First-principles data

With MACE-MPA-0 (machine-learned potential), we obtain for Mg2SnGeO6 in R3, #146 a shear modulus (Hill average) of 85.04 GPa, a Young's modulus (Hill average) of 216.2 GPa, an elastic constant C11 of 282.3 GPa, an elastic constant C12 of 114.7 GPa, an elastic constant C13 of 86.11 GPa and an elastic constant C33 of 280.4 GPa.

With PBEsol, we obtain for Cs2CdPbF6 in Fm-3m, #225 a shear modulus (Hill average) of 20.48 GPa, a Young's modulus (Hill average) of 54.52 GPa, an elastic constant C11 of 102.5 GPa, an elastic constant C12 of 29.42 GPa and an elastic constant C44 of 13.61 GPa.

With PET-OMat-S (machine-learned potential), we obtain for HfWSi in P3m1, #156 a shear modulus (Hill average) of 49.64 GPa, a Young's modulus (Hill average) of 134.2 GPa, an elastic constant C11 of 211.2 GPa, an elastic constant C12 of 98.76 GPa, an elastic constant C13 of 123.0 GPa and an elastic constant C33 of 269.3 GPa.

Calculations on 1T-HfSe2 in P-3m1, #164 with optB88-vdW yield a shear modulus (Hill average) of 24.92 GPa, a Young's modulus (Hill average) of 61.43 GPa, an elastic constant C11 of 120.6 GPa, an elastic constant C12 of 25.58 GPa and an elastic constant C13 of 12.27 GPa.

With MACE-MPA-0 (machine-learned potential), we obtain for Mg6CdZnS8 in Cmmm, #65 a shear modulus (Hill average) of 42.03 GPa, a Young's modulus (Hill average) of 105.4 GPa, a Poisson's ratio (Hill average) of 0.254, a longitudinal speed of sound in a polycrystal of 6.179 km/s, a transverse speed of sound in a polycrystal of 3.547 km/s and an elastic Debye temperature of 447.4 K.

With SevenNet-l3i5 (machine-learned potential), we obtain for ScGa2AlO6 in R3, #146 a shear modulus (Hill average) of 85.08 GPa, a Young's modulus (Hill average) of 222.4 GPa, an elastic constant C11 of 342.6 GPa, an elastic constant C12 of 163.4 GPa, an elastic constant C13 of 110.3 GPa and an elastic constant C33 of 293.3 GPa.

With EAM (force field), we obtain for PtAu in R-3m, #166 a shear modulus (Hill average) of 33.97 GPa, a Young's modulus (Hill average) of 96.76 GPa, an elastic constant C11 of 253.6 GPa, an elastic constant C12 of 184.2 GPa, an elastic constant C13 of 189.9 GPa and an elastic constant C33 of 290.6 GPa.

Calculations on wurtzite AlSb with PET-MAD-S 1.6+D3(BJ) (machine-learned potential) yield a shear modulus (Hill average) of 26.92 GPa, a Young's modulus (Hill average) of 69.08 GPa, an elastic constant C11 of 92.88 GPa, an elastic constant C12 of 38.92 GPa, an elastic constant C13 of 26.48 GPa and an elastic constant C33 of 108.1 GPa. In experiments on AlSb (zincblende, F-43m), the shear modulus is 31.1 GPa (isotropic polycrystal average) and the Young's modulus is 79.4 GPa (isotropic polycrystal average).

With SevenNet-0 (machine-learned potential), we obtain for AlBNP in P3m1, #156 (with the lattice vectors of AlBNAs) a shear modulus (Hill average) of 45.51 GPa, a Young's modulus (Hill average) of 118.1 GPa, an elastic constant C11 of 165.6 GPa, an elastic constant C12 of 64.62 GPa, an elastic constant C13 of 63.83 GPa and an elastic constant C33 of 157.6 GPa.

Calculations on GeSSe in P3m1, #156 with LDA yield a shear modulus (Hill average) of 21.53 GPa, a Young's modulus (Hill average) of 55.40 GPa, an elastic constant C11 of 130.7 GPa, an elastic constant C12 of 51.19 GPa, an elastic constant C13 of 23.24 GPa and an elastic constant C33 of 33.37 GPa.

Calculations on CsCl-type NiAl with MEAM (force field) yield a shear modulus (Hill average) of 72.37 GPa, a Young's modulus (Hill average) of 188.5 GPa, an elastic constant C11 of 202.0 GPa, an elastic constant C12 of 137.2 GPa, an elastic constant C44 of 122.8 GPa and a Poisson's ratio (Hill average) of 0.302. In the lab, it shows a shear modulus of 71.5 GPa (B2, 298 K), a Young's modulus of 190 GPa, a C11 of 212 GPa (B2, single crystal, 298 K), a C12 of 135.4 GPa (single crystal), a C44 of 112.1 GPa (B2) and a Poisson's ratio of 0.307.

Calculations on Li7Mn4IrO12 in C2, #5 with MACE-MPA-0 (machine-learned potential) yield a shear modulus (Hill average) of 50.63 GPa, a Young's modulus (Hill average) of 131.4 GPa, a Poisson's ratio (Hill average) of 0.297, a longitudinal speed of sound in a polycrystal of 6.051 km/s, a transverse speed of sound in a polycrystal of 3.248 km/s and an elastic Debye temperature of 511.5 K.

With r2SCAN+D3(BJ), we obtain for CdHgS2 in P-4m2, #115 a shear modulus (Hill average) of 15.08 GPa, a Young's modulus (Hill average) of 41.85 GPa, an elastic constant C11 of 88.94 GPa, an elastic constant C12 of 41.43 GPa and an elastic constant C13 of 56.72 GPa.

With MACE-MPA-0 (machine-learned potential), we obtain for InAlSe3 in R32 a shear modulus (Hill average) of 18.62 GPa, a Young's modulus (Hill average) of 50.74 GPa, an elastic constant C11 of 93.43 GPa, an elastic constant C12 of 58.32 GPa, an elastic constant C13 of 38.41 GPa and an elastic constant C33 of 97.11 GPa.

With PET-OMat-S (machine-learned potential), we obtain for Pb3Bi2 in P-3m1, #164 (remark: doubtful: it relaxed to a cell whose proportions differ from the given one's by over 8%) a shear modulus (Hill average) of 3.50 GPa, a Young's modulus (Hill average) of 10.17 GPa, an elastic constant C11 of 44.54 GPa, an elastic constant C12 of 38.42 GPa, an elastic constant C13 of 26.80 GPa and an elastic constant C33 of 44.27 GPa.

With PET-OMat-S (machine-learned potential), we obtain for K2HgZnAs2 in P-6m2 a shear modulus (Hill average) of 16.84 GPa, a Young's modulus (Hill average) of 41.98 GPa, an elastic constant C11 of 77.64 GPa, an elastic constant C12 of 31.40 GPa, an elastic constant C13 of 7.06 GPa and an elastic constant C33 of 33.60 GPa.